Calculated properties

## CdIrF6 (R-3)
SCAN+rVV10 results
net magnetic moment μ: 0.12 μB per atom

## ZnGePAs (R3m)
DFT-LDA results
remark: without LO-TO splitting
ω_max(Γ): 374 1/cm

## tetragonal Ti2Ge (I4/mcm, #140), at the lattice parameters of Hf2Ge
HSE06 hybrid DFT results
N(E) within ~0.2 eV of EF: 0.461 states/eV per atom

## cubic zinc sulphide
AFQMC results
cell volume per atom: 19.6 Å^3/atom
measured: volume 19.78 Å³/atom (diffraction)

## Fe3GaAl2 (P4/mmm), -2.4% biaxial strain in the (001) plane
DFT (PBEsol) results
lowest optical-branch frequency at the BZ center (negative for an imaginary mode): 161.4 1/cm

## cubic Li2ZnSi (F-43m, #216)
DFT (PBEsol) results
remark: without LO-TO splitting
ω_max(Γ): 405 1/cm

## Cs2SiP2 (Ibam)
HSE06 hybrid DFT results
calculated E_gap: 2.02 eV

## orthorhombic Ba2PbSrO4 (Cmmm, #65)
MS0 results
cell volume per atom: 19.5 Å^3/atom

## trigonal HgMg2SSe2 (P3m1, #156)
PET-MAD-S 1.6 (machine-learned potential) results
remark: without LO-TO splitting
ω_max(Γ): 344 1/cm

## YVO4 (I41/amd), +1% uniaxial strain along [001]
HSE06 hybrid DFT results
calculated minimum vertical band gap: 4.406 eV
measured: unstrained YVO4 (I41/amd): band gap 3.8 eV

## trigonal MgZn2N2 (P-3m1, #164), -1% biaxial strain parallel to (0001)
HSE06 hybrid DFT results
calculated minimum vertical band gap: 1.443 eV

## tetragonal ScCuMnGe2 (I-4m2, #119)
DFT (PBEsol) results
second-order elastic constant C13: 87.44 GPa
second-order elastic constant C33: 200.9 GPa
second-order elastic constant C44: 46.06 GPa
maximum atom-resolved spin moment: 2.547 Bohr magnetons
Poisson's ratio from the Hill-averaged bulk and shear moduli: 0.321
aggregate compressional wave velocity VP: 5.111 km s⁻¹

## monoclinic SrP4 (P21/c, #14)
r2SCAN meta-GGA results
density ρ: 2.760 g cm⁻³
mean nearest-neighbour distance: 2.334 Å
lattice parameter a: 6.074 Å
length of lattice vector b: 5.330 Å
lattice constant c: 7.936 Å
∠(a, c) of the conventional cell: 97.85 deg

## monoclinic BaSr2Pb3SeS5 (Cm, #8)
PET-MAD-S 1.6 (machine-learned potential) results
cell volume per atom: 28.7 Å^3/atom

## rhombohedral Pb2CdSn2S5 (R-3m, #166), +1.5% biaxial strain parallel to (0001)
r²SCANh results
cell volume per atom: 24.8 Å^3/atom

## monoclinic Ba4Tl3InBi2As2 (Cm, #8)
DFT (PBEsol) results
calculated E_gap: 0.74 eV

## AgAlSiTe2Se2 (C2)
r²SCAN+D4 results
enthalpy of formation: -0.44 eV/atom

## wolframite-type gallium tantalate, +2.4% biaxial strain parallel to (001)
DFT-LDA results
calculated E_gap: 3.39 eV
measured: unstrained GaTaO4 (P2/c): band gap 4.61 eV (powder, diffuse reflectance)

## hcp Al (P63/mmc)
DFT (PBEsol) results
N(E) within ~0.2 eV of EF: 0.410 states/eV per atom
⟨vF⟩: 15.08 10⁵ m/s

## hexagonal PdBaAs (P-6m2, #187)
DFT-LDA results
N(E) within ~0.2 eV of EF: 0.650 states/eV per atom
⟨vF⟩: 4.306 10⁵ m/s
G_VRH: 28.36 GPa
Hill Young's modulus EH: 75.43 GPa
second-order elastic constant C11: 130.4 GPa
second-order elastic constant C12: 80.50 GPa

## tetragonal Co3GaAl2 (P4/mmm, #123)
r²SCAN-L results
enthalpy of formation: -0.48 eV/atom

## InAlAsSb (Pmm2), +2.4% uniaxial strain along [010], other dimensions held
HSE06 hybrid DFT results
calculated minimum vertical band gap: 0.524 eV

## In2S3 (R-3c), at 4 GPa
DFT (PBEsol) results
cell volume per atom: 21.0 Å^3/atom
measured: In2S3 (R-3c) at ambient pressure: volume 21.83 Å³/atom (diffraction)

## Ti3Fe2Zn (P4/mmm), at 7.5 GPa
HSE06 hybrid DFT results
cell volume per atom: 12.9 Å^3/atom